r2SCAN meta-GGA run on ZrPtNi2Si4 (space group Pm) finished: volume = 14.6 Å^3/atom
DFT (PBE) run on CrFe12Si3 (space group Pm-3m) finished: volume = 11.1 Å^3/atom
PET-OMAD-S+D3(BJ) (machine-learned potential) run on Cd3ZnTe2Se2 (space group Amm2), -3.6% [001] uniaxial strain finished: volume = 28.3 Å^3/atom
GFN1-xTB (tight binding) run on Si2CGe (space group P3m1), under biaxial strain of -1.5% in the (0001) plane finished: volume = 16.2 Å^3/atom
DFT (PBEsol) run on GeAsO3 (space group Fm-3m) finished: volume = 11.5 Å^3/atom
DFT (PBEsol) run on SrLaCuO4 (space group Cmmm) finished: volume = 12.9 Å^3/atom
vdW-DF-C09 run on PbSn4Se5 (space group I4/mmm), +2.25% [100] uniaxial strain finished: volume = 27.8 Å^3/atom
DFT (PBE) run on Mg3Cd2Zn3O8 (space group P3m1), +3% [1-100] uniaxial strain finished: volume = 13.5 Å^3/atom
SCAN run on HfTa (space group P4/mmm) finished: volume = 19.4 Å^3/atom
DFT (PBEsol) run on Sc2GaAlN4 (space group P4/mmm) finished: volume = 10.2 Å^3/atom
rVV10 run on Be (space group P63/mmc) finished: volume = 7.8 Å^3/atom; vs lab value: volume = 8.11 Å³/atom (diffraction)
SevenNet-l3i5 (machine-learned potential) run on Cu2InAlO4 (space group C2/m) finished: volume = 12.2 Å^3/atom
DFT (PBEsol) run on NbMoRuCo (space group Pmmm), under biaxial strain of -2.4% in the (001) plane finished: volume = 13.8 Å^3/atom
r2SCAN meta-GGA run on Y2InAlN4 (space group P2/m) finished: volume = 12.6 Å^3/atom
PET-OMat-S+D3(BJ) (machine-learned potential) run on baddeleyite-type titanium dioxide finished: volume = 9.7 Å^3/atom; vs lab value: volume = 8.68 Å³/atom (diffraction)
RPBE run on PtCdPb (space group F-43m) finished: volume = 25.3 Å^3/atom
DFT (PBE) run on In3GaTe4 (space group I422), -2.4% [001] uniaxial strain finished: volume = 31.7 Å^3/atom
PET-OMAD-S (machine-learned potential) run on ZrSi5C3Ge3 (space group Pm), at 4 GPa finished: volume = 14.8 Å^3/atom
DFT (PBE) run on GeSiO4 (space group I-4) finished: volume = 15.9 Å^3/atom
PET-MAD-S 1.6 (machine-learned potential) run on Li2MgGa (space group P63/mmc) finished: volume = 18.9 Å^3/atom
DFT (PBEsol) run on InAlN2 (space group P3m1), +1.5% [1-100] uniaxial strain finished: volume = 13.0 Å^3/atom
PET-MAD-S 1.6 (machine-learned potential) run on InLiO (space group P4/mmm), P = 5 GPa finished: volume = 12.5 Å^3/atom
DFT-LDA run on cubic GeTe (space group Fm-3m) finished: volume = 25.0 Å^3/atom; vs lab value: volume = 27.16 Å³/atom (diffraction)
DFT (PBE) run on Li2TaNbO6 (space group R-3), -0.75% [0001] uniaxial strain finished: volume = 10.8 Å^3/atom
DFT (PBEsol) run on titanium(III) oxyfluoride (space group R-3m), under biaxial strain of -1% in the (0001) plane finished: volume = 9.9 Å^3/atom
PET-OMat-S (machine-learned potential) run on AgCu3Ni2Sn2 (space group R3m), P = 5 GPa finished: volume = 14.1 Å^3/atom
DFT (PBE) run on FeRhNi2 (space group Pmm2) finished: volume = 12.1 Å^3/atom
vdW-DF-C09 run on orthorhombic nickel germanide (space group Pnma) finished: volume = 13.4 Å^3/atom; vs lab value: volume = 13.40 Å³/atom (diffraction)
DFT (PBE) run on InGaPSb (space group P3m1) finished: volume = 28.1 Å^3/atom
SevenNet-0 (machine-learned potential) run on Ba2Zn3As2O2 (space group I4/mmm) finished: volume = 20.1 Å^3/atom
DFT (PBE) run on TaNbO5 (space group P21/m), under biaxial strain of +3% in the (001) plane finished: volume = 14.7 Å^3/atom
DFT (PBEsol) run on hcp ruthenium (space group P63/mmc), under biaxial strain of -0.5% in the (0001) plane finished: volume = 13.2 Å^3/atom; vs lab value: unstrained Ru (P63/mmc): volume = 13.57 Å³/atom (diffraction)